Computed values

Formula & Space group & Method & Volume [Å³ per atom] & experiment \\
\hline
CdHgTe3Zn & Imm2 & PET-OMat-S (machine-learned potential) & 34 & - \\
CuZn & R-3m & SevenNet-l3i5 (machine-learned potential) & 13 & CuZn (Pm-3m): volume 12.77 Å³/atom (diffraction) \\
Ag3Al & Pm-3m & optB88-vdW & 17 & - \\
CrF2 (chromium(II) fluoride) & P2_1/c & CHGNet 0.3.0 (machine-learned potential) & 14 & volume 12.96 Å³/atom (diffraction) \\
CoNiSi2Ti2 & Pmn2_1 & MACE-MPA-0 (machine-learned potential) & 13 & - \\
PbBr2 (lead(II) bromide) & P4_2/mnm & PET-OMAD-S (machine-learned potential) & 37 & PbBr2 (Pnma): volume 30.32 Å³/atom (diffraction) \\
SrTe2 & Pa-3 & GGA-PBE & 42 & - \\
InGaN2 & Pmc21 & LDA & 13 & - \\
HfGeO4 (hafnium germanate) & Cmmm & GGA-PBEsol & 11 & HfGeO4 (I41/a): volume 10.34 Å³/atom (diffraction) \\
Ba2O6TiZr & P4mm & GGA-PBE & 14 & - \\
Ag3Pd & Pm-3m & GGA-PBE & 17 & - \\
rock-salt hafnium carbide & - & GGA-PBEsol & 12 & - \\
AlNb6Sn & Pm-3 & GGA-PBEsol & 18 & - \\
zinc-blende SiGe & F-43m & GGA-PBEsol & 21 & - \\
Ni (nickel) & Fm-3m & EAM (force field) & 11 & volume 10.94 Å³/atom (293 K, diffraction) \\
NbP & I41md & r²SCAN & 16 & - \\